Computed values

[DFT (PBEsol)] intermetallic Co2PtCuAl2 (space group #115): mean atomic volume = 15.1 Å³ per atom
[rev-vdW-DF2] MoSn2S6 (space group C2/m), -1% uniaxial strain along [100]: mean atomic volume = 21.4 Å³ per atom
[MACE-MPA-0 (machine-learned potential)] Li3AlAs2Mo2O14 (space group #2): mean atomic volume = 11.8 Å³ per atom; vs experiment: volume 11.31 Å³/atom (298 K, diffraction)
[DFT-LDA] nickel (space group #225): mean atomic volume = 10.0 Å³ per atom; vs experiment: volume 10.94 Å³/atom (diffraction)
[DFT (PBEsol)] Pt2Pd2GeSi3 (space group #6): mean atomic volume = 15.0 Å³ per atom
[SevenNet-0 (machine-learned potential)] tantalum niobium molybdenum phosphide TaNbMoP3 (space group #146), +0.8% biaxial strain in the (10-10) plane: mean atomic volume = 15.6 Å³ per atom
[bond-order (force field)] cubic zinc telluride, -0.5% biaxial strain in the (001) plane: mean atomic volume = 27.3 Å³ per atom; vs experiment: unstrained ZnTe (F-43m): volume 28.22 Å³/atom (diffraction)
[DFT (PBEsol)] Mg2ScSbO2 (space group I4/mmm), at 4 GPa: mean atomic volume = 14.3 Å³ per atom